Calculated properties

Within LAK, TiW2Mn (P4/nmm, No. 129) (+2.4% biaxial strain in the (001) plane) is found to have a mean atomic volume of 15.4 A^3/atom.
Within GGA-PBEsol, Rb3KCa2Pb2 (Pm, No. 6) (+0.5% biaxial strain in the (100) plane) is found to have a mean atomic volume of 49.6 A^3/atom.
Within GGA-PBEsol, MgBeZn2O4 (I-42m) is found to have a mean atomic volume of 10.4 A^3/atom.
layered LiCrO2 (R-3m, No. 166) (no spin) was studied in GGA-PBEsol, where its mean atomic volume equals 7.8 A^3/atom. Measurements on LiCrO2 (R-3m) find a volume of 8.76 Å³/atom (diffraction).